Calculated properties

[SevenNet-0 (machine-learned potential)] MgGeO3 (Cm, No. 8), +4.5% [010]/[100] shear strain: energy relative to the unstrained cell = 4.238 meV/atom, shear stress = 2.672 GPa
[LAK] L12 PtNi3 (Pm-3m, No. 221): density of states within about 0.2 eV of the Fermi level = 1.152 states/eV per atom, spin polarisation near the Fermi level = -75.82 %, largest spin moment on one atom = 0.994 μB
[DFT-PBE] MgAgC2 (P-6m2), at 6 GPa: volume = 14.0 Å³ per atom
[DFT-PBE] CsInI2 (P-3m1, No. 164) (remark: without LO-TO splitting): highest zone-center phonon = 72 cm⁻¹
[PBE+D3(BJ)] ZrReS2Te2 (P-6m2, No. 187): formation energy = -0.45 eV per atom
[DFT-PBE] AgPd2Sn (F-43m, No. 216): volume = 17.3 Å³ per atom
[DFT-r2SCAN] ScGa2N3 (Cm): hole mass (harmonic mean over directions) = 0.876 m_e
[rev-vdW-DF2] GeSi2C2 (R3m, No. 160), pressure: 0.5 GPa: change in volume = -0.505 %
[SevenNet-l3i5 (machine-learned potential)] Ti3Cr3Al2C4 (P-3m1, No. 164): bulk modulus = 185 GPa
[DFT-PBEsol] CuPt-ordered In2PAs (R3m, No. 160): lattice constant a = 4.229 Å, lattice constant c = 20.74 Å, density = 5.202 g/cm³, mean distance to the nearest neighbour = 2.570 Å
[DFT-r2SCAN] In4Ga2P3As3 (Cm, No. 8), uniaxial strain ∥ [001]: -1%: longest distance from P to its first shell of neighbours = 2.583 Å, mean transverse strain = 0.342 %
[DFT-PBEsol] TiZrGeSi3 (C222, No. 21): density of states within about 0.4 eV of the Fermi level = 0.347 states/eV per atom
[DFT-PBEsol] GeSb2Te4, atomically thin sheet: electron affinity = 4.17 eV
[DFT-PBE] RbKNb2O6 (Amm2, No. 38): calculated band gap = 1.60 eV
[DFT-PBEsol] Mo2Co (Fm-3m, No. 225), pressure: 8 GPa: lattice constant a = 5.610 Å, density = 9.438 g/cm³, mean distance to the nearest neighbour = 2.429 Å, shortest distance from Co to its first shell of neighbours = 2.429 Å, longest distance from Co to its first shell of neighbours = 2.429 Å, change in volume = -3.234 %
[rVV10] PbHgS2 (P-6m2, No. 187): calculated band gap = 0.00 eV
[LAK] HfTiNb2Si4 (Pm, No. 6), +1.5% (100) biaxial strain: density of states within about 0.2 eV of the Fermi level = 0.461 states/eV per atom
[DFT-PBEsol] CdAl2Se2Te2 (C2, No. 5), +3% (001) biaxial strain, out-of-plane dimension fixed: electron effective mass = 0.17 electron masses
[DFT-PBE] PtNiCo2 (P4mm): density of states within about 0.2 eV of the Fermi level = 1.155 states/eV per atom, mean Fermi velocity = 2.187 10⁵ m/s, spin polarisation near the Fermi level = -77.27 %, largest spin moment on one atom = 1.974 μB
[mBJ] ScGa2In3N6 (C2/m, No. 12), uniaxial strain ∥ [001]: +1%: hole mass (harmonic mean over directions) = 0.695 m_e
[DFT-PBE] Li2TaNbO6 (R-3): lattice constant a = 5.210 Å, lattice constant c = 13.85 Å, density = 5.870 g/cm³, mean distance to the nearest neighbour = 1.998 Å, shortest distance from Nb to its first shell of neighbours = 1.995 Å, longest distance from Nb to its first shell of neighbours = 1.995 Å
[DFT-PBEsol] Nb2SiN (P4/mmm, No. 123), +2.25% [110]/[001] shear strain: density of states within about 0.2 eV of the Fermi level = 0.607 states/eV per atom, mean Fermi velocity = 5.498 10⁵ m/s, energy relative to the unstrained cell = 1.432 meV/atom, shear stress = 1.516 GPa
[DFT-r2SCAN] CuS2 (Pa-3), -2% uniaxial strain along [111]: volume = 16.0 Å³ per atom; vs lab value: unstrained CuS2 (Pa-3): volume = 16.17 Å³/atom (diffraction)
[LAK] Zr2Mo2InTe8 (Imm2, No. 44): largest spin moment on one atom = 0.346 μB
[DFT-PBE] In3GaSe3S, atomically thin sheet, +0.75% in-plane biaxial strain: electron effective mass = 0.19 electron masses
[DFT-PBEsol] BaTiO3 (Pm, No. 6), +0.5% (001) biaxial strain (remark: doubtful): lattice constant a = 3.988 Å, lattice constant c = 4.042 Å, mean distance to the nearest neighbour = 2.094 Å, shortest distance from O to its first shell of neighbours = 1.844 Å, longest distance from O to its first shell of neighbours = 2.004 Å
[PET-OMat-S (machine-learned potential)] TaCo2Ag (Fm-3m, No. 225): volume = 13.7 Å³ per atom
[SCAN] ScGaN2 (P3m1, No. 156), +3% (11-20) biaxial strain: electron effective mass = 0.21 electron masses
[Stillinger-Weber (force field)] Cd5S3Se2 (R3m, No. 160), +2% (0001) biaxial strain: energy relative to the unstrained cell = 7.998 meV/atom, mean in-plane stress, positive in tension = 2.405 GPa
[DFT-PBE] Cd5Mg5S2Se8 (Cm, No. 8): calculated band gap = 1.24 eV
[DFT-PBE] CsAuCuCl3 (Ama2), +0.8% uniaxial strain along [100]: lattice constant a = 5.981 Å, lattice constant b = 14.00 Å, lattice constant c = 9.205 Å, density = 4.306 g/cm³, mean distance to the nearest neighbour = 2.549 Å, shortest distance from Cu to its first shell of neighbours = 2.263 Å
[r²SCAN+D3(BJ)] KNaTa2S6 (P4/mmm, No. 123), pressure: 2 GPa (remark: doubtful): density of states within about 0.2 eV of the Fermi level = 0.259 states/eV per atom